{"formula": "orthorhombic TaWN₂", "sg": "Pmm2", "case": "F-on-N substitution (F_N) (next to 4 Ta and 2 W), 12.5% F substitution", "xc": "PBEsol", "length of lattice vector a [angstrom]": 2.886, "b-axis length [angstrom]": 2.909, "unit-cell parameter c [angstrom]": 5.048, "relative variation of the volume per atom [%]": 2.550}
{"formula": "hexagonal WMoSe₂Te₂", "sg": "P-6m2", "case": "Ta-on-Mo substitution (Ta_Mo), site fraction 1/4", "xc": "rev-vdW-DF2", "length of lattice vector a [angstrom]": 3.411, "unit-cell parameter c [angstrom]": 13.70, "avg. dopant–NN distance (6 neighbors) [angstrom]": 2.757, "relative variation of the volume per atom [%]": 0.571}
{"formula": "rhombohedral Si₂CGe", "sg": "R3m", "case": "Mg-on-Si substitution (Mg_Si) (next to 1 Ge and 3 Si), site fraction 1/14", "xc": "r²SCAN", "length of lattice vector a [angstrom]": 3.442, "unit-cell parameter c [angstrom]": 18.30, "avg. dopant–NN distance (4 neighbors) [angstrom]": 2.573, "relative variation of the volume per atom [%]": -3.088}
{"formula": "monoclinic yttrium niobate", "sg": "P2/c", "xc": "PBEsol", "length of lattice vector a [angstrom]": 5.090, "b-axis length [angstrom]": 5.394, "unit-cell parameter c [angstrom]": 5.281, "volumetric mass density [g/cm³]": 5.662, "mean nearest-neighbor separation [angstrom]": 1.967, "lattice angle β of the conventional cell [°]": 96.10, "measured": "YNbO4 (β-fergusonite, C2/c): density 5.57 g/cm³ (calculated from cell)"}
{"formula": "FeCoB2", "sg": "Amm2", "xc": "PBE", "length of lattice vector a [angstrom]": 3.003, "b-axis length [angstrom]": 2.883, "unit-cell parameter c [angstrom]": 7.321, "volumetric mass density [g/cm³]": 7.145, "mean nearest-neighbor separation [angstrom]": 1.969, "minimum interatomic distance [angstrom]": 1.835}
{"formula": "GeSi2", "sg": "P-3m1", "case": "under -1.2% of biaxial strain in the (0001) plane ({111} on the underlying cubic axes)", "xc": "PBEsol", "length of lattice vector a [angstrom]": 3.854, "unit-cell parameter c [angstrom]": 9.580}
{"formula": "In8N5P3", "sg": "P3m1", "case": "S substituting for P (site 3 of 3), 11.1% S", "xc": "r²SCAN", "length of lattice vector a [angstrom]": 3.778, "unit-cell parameter c [angstrom]": 24.58, "avg. dopant–NN distance (4 neighbors) [angstrom]": 2.564, "relative variation of the volume per atom [%]": 0.049}
{"formula": "cubic Pa₃Sb₄", "sg": "I-43d", "case": "Zr-on-Pa substitution (Zr_Pa), 8.33% Zr substitution", "xc": "r²SCAN", "length of lattice vector a [angstrom]": 9.116, "avg. dopant–NN distance (8 neighbors) [angstrom]": 3.105, "relative variation of the volume per atom [%]": -0.930}
{"formula": "tetragonal LiFeP", "sg": "P4/nmm", "xc": "PBEsol", "length of lattice vector a [angstrom]": 3.660, "unit-cell parameter c [angstrom]": 5.867, "measured": "a = 3.692, c = 6.031 Å (anti-PbFCl structure)"}
{"formula": "Heusler LiAg₂Sn", "sg": "Fm-3m", "case": "In-on-Sn substitution (In_Sn), site fraction 1/8", "xc": "r²SCAN", "length of lattice vector a [angstrom]": 6.615, "avg. dopant–NN distance (8 neighbors) [angstrom]": 2.847, "relative variation of the volume per atom [%]": -0.367}
{"formula": "tetragonal CuIn₂S₄", "sg": "I4₁/amd", "xc": "PBEsol", "length of lattice vector a [angstrom]": 7.382, "unit-cell parameter c [angstrom]": 10.45}
{"formula": "monoclinic Ru₃MnO₈", "sg": "C2/m", "xc": "PBE", "length of lattice vector a [angstrom]": 9.024, "b-axis length [angstrom]": 6.097, "unit-cell parameter c [angstrom]": 4.514}
{"formula": "triclinic WMo₃Se₇Te", "sg": "P1", "xc": "PBE+D3(BJ)", "length of lattice vector a [angstrom]": 3.305, "b-axis length [angstrom]": 5.722, "unit-cell parameter c [angstrom]": 13.32}
{"formula": "rocksalt ytterbium monosulfide", "xc": "PBE", "remark": "doubtful", "length of lattice vector a [angstrom]": 5.582, "volumetric mass density [g/cm³]": 7.833, "mean nearest-neighbor separation [angstrom]": 2.791, "mean bond length at the S site for 6-fold coordination [angstrom]": 2.791, "measured": "a = 5.696 Å (cubic), density 7.38 g/cm³"}
{"formula": "fluorite CdF2", "sg": "Fm-3m", "xc": "r²SCAN", "length of lattice vector a [angstrom]": 5.404, "volumetric mass density [g/cm³]": 6.332, "mean nearest-neighbor separation [angstrom]": 2.340, "minimum interatomic distance [angstrom]": 2.340, "measured": "a = 5.388 Å, density 6.33 g/cm³ (298 K)"}
{"formula": "6H-SiC", "sg": "P63mc", "case": "N substituting for C (site 2 of 3), 1 in 24", "xc": "PBEsol", "length of lattice vector a [angstrom]": 3.077, "unit-cell parameter c [angstrom]": 15.08, "avg. dopant–NN distance (4 neighbors) [angstrom]": 1.916, "relative variation of the volume per atom [%]": -0.466}
{"formula": "tetragonal NaSn₅", "sg": "P-42₁m", "case": "In-on-Na substitution (In_Na), site fraction 1/4", "xc": "r²SCAN", "remark": "doubtful: the k-mesh, or the interpolation on it, may be too coarse", "length of lattice vector a [angstrom]": 6.364, "unit-cell parameter c [angstrom]": 8.966}
{"formula": "monoclinic PbGe₃Te₄", "sg": "Cm", "xc": "r²SCAN", "length of lattice vector a [angstrom]": 7.884, "b-axis length [angstrom]": 4.278, "unit-cell parameter c [angstrom]": 14.53, "volumetric mass density [g/cm³]": 6.500, "mean nearest-neighbor separation [angstrom]": 2.846, "mean bond length at the Pb site for 6-fold coordination [angstrom]": 3.260}
{"formula": "tetragonal AgBS₂", "sg": "I-42d", "case": "Pb-on-Ag substitution (Pb_Ag), 25% Pb substitution", "xc": "PBE", "length of lattice vector a [angstrom]": 5.657, "unit-cell parameter c [angstrom]": 8.437, "avg. dopant–NN distance (4 neighbors) [angstrom]": 2.883, "relative variation of the volume per atom [%]": 2.799}
{"formula": "rutile cobalt(II) fluoride", "case": "Cu-on-Co substitution (Cu_Co), site fraction 1/8", "xc": "PBE", "length of lattice vector a [angstrom]": 4.725, "unit-cell parameter c [angstrom]": 3.226, "avg. dopant–NN distance (6 neighbors) [angstrom]": 2.120, "relative variation of the volume per atom [%]": -0.234}
{"formula": "cubic Laves phase EuPd₂", "xc": "PBEsol", "length of lattice vector a [angstrom]": 7.663, "measured": "a = 7.763 Å"}
{"formula": "Ge5SiN8", "sg": "R-3m", "xc": "PBE", "length of lattice vector a [angstrom]": 5.827, "unit-cell parameter c [angstrom]": 14.25}
{"formula": "trigonal Sn₄Se₇S", "sg": "P3m1", "xc": "r²SCAN+D3(BJ)", "length of lattice vector a [angstrom]": 7.607, "unit-cell parameter c [angstrom]": 6.192}
{"formula": "sinoite (disilicon dinitride oxide)", "case": "C-on-N substitution (C_N), site fraction 1/12", "xc": "PBE", "length of lattice vector a [angstrom]": 8.978, "b-axis length [angstrom]": 5.578, "unit-cell parameter c [angstrom]": 4.933, "avg. dopant–NN distance (3 neighbors) [angstrom]": 1.818, "relative variation of the volume per atom [%]": 1.463}